DFT results

Calculations on the Zr_Nb defect in TiNbAlC (space group No. 164) (25% Zr substitution) with DFT (r2SCAN) yield a lattice constant a of 3.102 Å, a lattice constant c of 13.96 Å, a mean distance from the doped site to its 3 nearest neighbours of 2.258 Å and a change in volume per atom of 2.277 %.
Calculations on TaSiC2 (space group No. 156) with DFT (PBE) yield a lattice constant a of 3.221 Å and a lattice constant c of 11.02 Å.
With rev-vdW-DF2, we obtain for ordered W0.25Mo0.75Se0.5Te1.5 (space group No. 6) a lattice constant a of 6.015 Å, a lattice constant b of 3.477 Å, a lattice constant c of 13.89 Å, a density of 7.974 g/cm³, a mean distance to the nearest neighbour of 2.639 Å and a β of the conventional cell of 90.02 °.
Calculations on half-Heusler HfNiSi with DFT (PBE) yield a lattice constant a of 5.784 Å, a density of 9.107 g/cm³, a mean distance to the nearest neighbour of 2.504 Å and a mean distance from Si to its 4 nearest neighbours of 2.504 Å.
Calculations on the Cl_Se defect (site 2 of 2) in Cd5HgSe2Te4 (space group No. 156) (substitution level 1/6) with DFT (PBE) yield a lattice constant a of 4.621 Å, a lattice constant c of 22.51 Å, a mean distance from the doped site to its 4 nearest neighbours of 2.934 Å and a change in volume per atom of 1.450 %.
Calculations on In4Ga2PAs5 (space group No. 156) with DFT (PBEsol) yield a lattice constant a of 4.179 Å and a lattice constant c of 20.55 Å.
Calculations on the Cd_Hg defect (site 2 of 2) in Hg6Si2O7 (space group No. 12) (16.7% Cd substitution) with DFT (PBEsol) yield a lattice constant a of 11.96 Å, a lattice constant b of 7.175 Å, a lattice constant c of 6.241 Å, a mean distance from the doped site to its nearest neighbour of 2.134 Å and a change in volume per atom of -1.601 %.
With DFT (r2SCAN), we obtain for the C_B defect in AlB2-type VB2 (space group No. 191) (substitution level 1/16) a lattice constant a of 2.969 Å, a lattice constant c of 3.039 Å, a mean distance from the doped site to its 3 nearest neighbours of 1.671 Å and a change in volume per atom of -0.448 %.
Calculations on the Nb_Ta defect in TaSi2 (space group No. 151) (substitution level 1/9) with DFT (PBEsol) yield a lattice constant a of 4.763 Å, a lattice constant c of 6.562 Å, a mean distance from the doped site to its 10 nearest neighbours of 2.688 Å and a change in volume per atom of 0.043 %.
With DFT (PBE), we obtain for Ba3ZnP2S (space group No. 123) a lattice constant a of 4.659 Å, a lattice constant c of 10.91 Å, a density of 4.007 g/cm³, a mean distance to the nearest neighbour of 2.745 Å and a shortest distance between two atoms of 2.217 Å.
With DFT (PBE), we obtain for Sb substituting for Sn in Mg2SnPCl3 (space group P4/mmm) (1 in 4) a lattice constant a of 5.456 Å, a lattice constant c of 5.550 Å, a mean distance from the doped site to its 6 nearest neighbours of 2.749 Å and a change in volume per atom of -0.507 %.
With DFT-LDA, we obtain for Ga3PAsSb (space group No. 156) a lattice constant a of 4.024 Å and a lattice constant c of 9.881 Å.
With DFT (PBE), we obtain for a slab cut parallel to the (0001) plane of La (~9 Å thick) a lattice constant a of 3.771 Å, a mean distance to the nearest neighbour of 3.645 Å and a height between the outermost atoms of 5.846 Å.
With DFT (PBEsol), we obtain for Mn substituting for Ni (4-fold site) in Ni3O4 (space group Fd-3m) (1 in 12) (remark: doubtful) a lattice constant a of 8.056 Å, a mean distance from the doped site to its 4 nearest neighbours of 1.879 Å and a change in volume per atom of 1.497 %.
Calculations on a sheet of V2CO2 with DFT (PBEsol) yield a lattice constant a of 3.063 Å and a height between the outermost atoms of 4.179 Å.
With DFT (PBEsol), we obtain for the Ga_Si defect in ordered Si0.5Ge0.5 (space group No. 36) (biaxial ε∥ = +2.4% on (10-10), 6.25% Ga) a lattice constant a of 4.007 Å, a lattice constant b of 6.684 Å, a lattice constant c of 6.618 Å, a mean distance from the doped site to its 4 nearest neighbours of 2.462 Å and a change in volume per atom of -0.363 %.
With DFT (PBE), we obtain for ordered Cd0.5Zn0.5SnO3 (space group No. 146) a lattice constant a of 5.469 Å, a lattice constant c of 14.69 Å, a density of 6.694 g/cm³, a mean distance to the nearest neighbour of 2.082 Å and a mean distance from Sn to its 6 nearest neighbours of 2.109 Å.
Calculations on a slab cut parallel to the (100) plane of RhGe (~9 Å thick) with DFT (PBE) yield a lattice constant a of 3.345 Å, a lattice constant b of 6.496 Å, a mean distance to the nearest neighbour of 2.469 Å and a height between the outermost atoms of 7.576 Å.
With DFT (PBE), we obtain for Ga3NO3 (space group No. 166) a lattice constant a of 5.927 Å and a lattice constant c of 14.77 Å.
With rev-vdW-DF2, we obtain for Sn2SSe (space group Pmc21) a lattice constant a of 4.109 Å, a lattice constant b of 4.417 Å, a lattice constant c of 11.52 Å, a density of 5.537 g/cm³, a mean distance to the nearest neighbour of 2.694 Å and a mean spacing of the layers of 5.758 Å.
Calculations on a two-dimensional structure of InAlSTe2 with DFT (PBE) yield a lattice constant a of 3.914 Å, a mean distance to the nearest neighbour of 2.725 Å, a height between the outermost atoms of 6.719 Å and a mean distance from In to its 6 nearest neighbours of 2.961 Å.
With DFT (PBEsol), we obtain for the Pd_Cu defect in stannite-type Cu2MnSnS4 (25% Pd substitution) a lattice constant a of 5.435 Å, a lattice constant c of 10.67 Å, a mean distance from the doped site to its 4 nearest neighbours of 2.358 Å and a change in volume per atom of 0.466 %.
With DFT (PBE), we obtain for LiB4Ge (space group No. 47) a lattice constant a of 3.053 Å, a lattice constant b of 3.627 Å and a lattice constant c of 5.167 Å.
With DFT (r2SCAN), we obtain for the B_C defect in siderite (FeCO3) (25% B substitution) a lattice constant a of 4.693 Å, a lattice constant c of 14.90 Å, a mean distance from the doped site to its 3 nearest neighbours of 1.371 Å and a change in volume per atom of -1.146 %.
Calculations on SnWO5 (space group No. 8) with DFT (PBEsol) yield a lattice constant a of 12.48 Å, a lattice constant b of 7.152 Å, a lattice constant c of 7.154 Å, a density of 7.122 g/cm³, a mean distance to the nearest neighbour of 1.920 Å and a β of the conventional cell of 123.0 °.
With DFT (PBE), we obtain for TaWC2 (space group No. 25) a lattice constant a of 2.867 Å, a lattice constant b of 2.985 Å, a lattice constant c of 5.173 Å, a density of 14.59 g/cm³, a mean distance to the nearest neighbour of 2.222 Å and a mean distance from C to its 6 nearest neighbours of 2.242 Å.
Experimentally, BAs (F-43m) has a = 4.777 Å and a density of 5.22 g/cm³. Calculations on c-BAs with DFT (PBE) yield a lattice constant a of 4.813 Å, a density of 5.107 g/cm³, a mean distance to the nearest neighbour of 2.084 Å and a shortest distance between two atoms of 2.084 Å.
With DFT (PBE), we obtain for In2GaN3 (space group No. 36) a lattice constant a of 10.39 Å, a lattice constant b of 5.994 Å, a lattice constant c of 5.581 Å, a density of 6.523 g/cm³, a mean distance to the nearest neighbour of 2.043 Å and a shortest distance between two atoms of 1.973 Å.
With DFT (PBEsol), we obtain for ordered KAgSe0.5Te0.5 (space group No. 99) a lattice constant a of 4.581 Å and a lattice constant c of 7.768 Å.
With DFT (PBEsol), we obtain for the Pb_In defect in ordered InGa0.5Al0.5O3 (space group No. 187) (substitution level 1/8) a lattice constant a of 3.309 Å, a lattice constant c of 12.04 Å, a mean distance from the doped site to its 6 nearest neighbours of 2.301 Å and a change in volume per atom of 1.570 %.
When GeSe (Pnma) is measured, a = 10.833, b = 3.836, c = 4.395 Å (orthorhombic alpha-GeSe, single crystal, 250.7 K, Pnma setting, single-crystal XRD, on the paper's own axes) and the density is 5.6 g/cm³ (orthorhombic, 298 K). Calculations on α-GeSe (space group No. 62) with rev-vdW-DF2 yield a lattice constant a of 11.07 Å, a lattice constant b of 3.899 Å, a lattice constant c of 4.373 Å, a density of 5.336 g/cm³, a mean distance to the nearest neighbour of 2.585 Å and a mean spacing of the layers of 5.534 Å.
Calculations on the Cd_In defect (next to 3 As and 1 Sb) in In2AlAs2Sb (space group No. 156) (25% Cd substitution) with DFT (r2SCAN) yield a lattice constant a of 4.262 Å, a lattice constant c of 10.83 Å, a mean distance from the doped site to its 4 nearest neighbours of 2.679 Å and a change in volume per atom of -0.946 %.